Q: What does rVV10 give for a Sn_{Sb} center in hexagonal Ge₂Sb₂Te₅ (12.5% Sn substitution)?
A: The calculated max. energy gap near E_F is 0.290 eV and the calculated gap between the highest occupied and lowest unoccupied levels is 0.000 eV.
Experimentally, undoped Ge2Sb2Te5 (hexagonal, P-3m1) has an optical gap of 0.5 eV.

Task: estimate the PBE+D3(BJ) result for BiSb₃Se₂Te₄ (Pm).
Answer: lattice parameter a 7.319 angstrom, lattice parameter b 4.221 angstrom, unit-cell parameter c 10.06 angstrom, density 6.847 g/cm^3, average nearest-neighbor distance 2.948 angstrom and lattice parameter β (conventional cell) 104.0 °

Task: estimate the PBE0@PBE result for a sheet of LiBiCl2Br2 (Cmmm) (5 layers).
Answer: CBM depth below vacuum 3.58 eV

Task: estimate the DFT (PBE) result for a Sc_{Zr} center (site 1 of 2) in HfZr₂TiSi₄ (Pm) (on 1 of 8 sublattice sites).
Answer: lattice parameter a 5.241 angstrom, lattice parameter b 3.755 angstrom, unit-cell parameter c 6.892 angstrom, average bond length at the dopant site (7 nearest neighbors) 2.729 angstrom and volumetric strain based on volume per atom -0.021 %

Task: estimate the DFT (PBEsol) result for an atomically thin sheet of BN.
Answer: lattice parameter a 2.505 angstrom and out-of-plane distance between the outermost atoms 0.000 angstrom

Task: estimate the DFT (PBE) result for a Ta_{Ti} center (3-fold site) in Ti₃W₃Al₂C₄ (P-3m1) (on 1 of 12 sublattice sites).
Answer: lattice parameter a 3.026 angstrom, unit-cell parameter c 18.79 angstrom, average bond length at the dopant site (3 nearest neighbors) 2.130 angstrom and volumetric strain based on volume per atom 0.228 %

Q: What does HSE06@PBE give for the (0001) surface of alpha-quartz SiO₂ (film thickness 9.1 Å)?
A: The ionization potential (IP) is 9.73 eV.
Measurements on SiO2 (amorphous) find an ionisation energy of 9.4 eV.

Q: What does DFT (PBEsol) give for the (10-11) surface of Ga₂Se₃ (R-3c) (film thickness 8.0 Å)?
A: The surface formation energy is 0.00 J m⁻².

Q: What does DFT (PBEsol) give for KNaH2Se2 (Pm)?
A: The calculated bandgap energy is 2.29 eV.

Q: What does DFT (PBE) give for the (100) surface of Mn₂AlB₂ MAB phase (film thickness 8.7 Å)?
A: The calculated bandgap energy is 0.00 eV.
As measured, bulk Mn2AlB2 (Cmmm) has a band gap of 0 eV (metallic, no gap).

Q: What does r2SCAN meta-GGA give for NbMoAl₆ (P4/mmm) (remark: doubtful)?
A: The electronic density of states near the Fermi level (within about 0.4 eV) is 0.360 states/eV per atom.

Q: What does DFT (PBEsol) give for the (11-20) surface of CuInSe₂ (R3m) (film thickness 8.2 Å)?
A: The surface formation energy is 0.34 J m⁻².

Task: estimate the DFT (PBEsol) result for Na3PSe4 (P-421c).
Answer: formation energy from the elements -0.74 eV per atom

Q: What does DFT (PBE) give for the (11-20) surface of In₃Al₂PAs₄ (R3m) (film thickness 6.3 Å)?
A: The surface formation energy is 0.54 J m⁻².

Q: What does r2SCAN meta-GGA give for Sc₆AlIn₃N₁₀ (Amm2)?
A: The formation energy from the elements is -1.38 eV per atom.

Q: What does RPBE give for Si3GeCSn (Cm) (remark: doubtful: it includes the strain energy of another functional's geometry)?
A: The formation energy from the elements is 0.40 eV per atom.

Task: estimate the DFT-LDA result for an atomically thin sheet of HfSSe (P3m1) (3 monolayers) (remark: doubtful).
Answer: ionization potential (IP) 5.92 eV

Task: estimate the DFT (PBE) result for TiTaSiGe (Pmmn).
Answer: cell volume per atom 15.9 Å³/atom

Task: estimate the DFT (PBEsol) result for a neutral Co_{Si} center (next to 4 Ni) in CoNiSi₄ (R-3m) (48-site supercell, all Δμ = 0 relative to the elemental phases) (remark: doubtful: it includes the strain energy of another functional's geometry).
Answer: formation energy 1.02 eV

Q: What does DFT (PBEsol) give for AgIn (P-6m2)?
A: The electronic density of states near the Fermi level (within about 0.2 eV) is 0.281 states/eV per atom and the Fermi-surface average of v_F is 11.25 10⁵ m/s.

Task: estimate the PET-OMat-S (machine-learned potential) result for the (110) surface of Ti₂ReRu (Fm-3m) (film thickness 6.6 Å).
Answer: surface formation energy 2.71 J m⁻²

Task: estimate the PBE+D3(BJ) result for an atomically thin sheet of SnSeTe (P3m1) (2 monolayers).
Answer: average nearest-neighbor distance 2.827 angstrom, out-of-plane distance between the outermost atoms 9.581 angstrom and mean layer spacing 6.175 angstrom

Q: What does LDA (VWN) give for an atomically thin sheet of BaSnPCl (R3m) (1-layer slab)?
A: The calculated minimum vertical band gap is 1.222 eV.

Task: estimate the r2SCAN+D3(BJ) result for a S_{As} center in Sn₂AsPCl₂ (Pm) (12.5% S substitution).
Answer: lattice parameter a 6.373 angstrom, lattice parameter b 4.030 angstrom, unit-cell parameter c 6.917 angstrom, average bond length at the dopant site (3 nearest neighbors) 2.544 angstrom and volumetric strain based on volume per atom 0.372 %